Ir3 Si1, film, in (101) orientation,, film thickness ~11 Å by DFT-PBEsol -> lattice constant a 5.221 Å, lattice constant b 9.531 Å, mean distance to the nearest neighbour 2.434 Å, height between the outermost atoms 9.023 Å
LiBaP (P63/mmc) by DFT-HSE06 -> lattice constant a 4.497 Å, lattice constant c 8.685 Å, density 3.825 g/cm³, mean distance to the nearest neighbour 2.859 Å, shortest distance between two atoms 2.597 Å; vs experimental value: a = 4.5, c = 8.605 Å (diffraction cell quoted from ICSD 416890)
Ca4 Ni1 (R-3m, no. 166), Cu dopant on a Ni site (Cu_Ni), 1 out of 7 by DFT-r2SCAN -> lattice constant a 7.913 Å, lattice constant c 9.687 Å, mean distance from the doped site to its 6 nearest neighbours 2.873 Å, change in volume per atom 0.985 %
Sc6PtSn2 (P31m), Cd substituting for Sn, 1 in 12 by DFT-r2SCAN -> lattice constant a 8.031 Å, lattice constant c 3.637 Å, mean distance from the doped site to its 9 nearest neighbours 3.091 Å, change in volume per atom 0.038 %
InGa3Se3S (R3m) by r2SCAN+D3(BJ) -> lattice constant a 3.772 Å, lattice constant c 48.60 Å
Ag1 O7 P2 Sc1 (C2, no. 5), As dopant on a P site (As_P), 1 out of 6 by DFT-r2SCAN -> lattice constant a 6.855 Å, lattice constant b 8.551 Å, lattice constant c 4.701 Å, mean distance from the doped site to its 4 nearest neighbours 1.687 Å, change in volume per atom 1.689 %
Fe4 Ge1, film, in (110) orientation,, film thickness ~9 Å by DFT-PBEsol -> lattice constant a 2.958 Å, lattice constant b 8.748 Å, mean distance to the nearest neighbour 2.401 Å, height between the outermost atoms 7.777 Å
Co3 Ni1 Pt2 Si3 (P3m1, no. 156), Bi dopant on a Si site (Bi_Si) (next to 7 Co and 1 Pt), 1 out of 12 by DFT-r2SCAN -> lattice constant a 3.848 Å, lattice constant c 9.464 Å, mean distance from the doped site to its 8 nearest neighbours 2.521 Å, change in volume per atom 3.080 %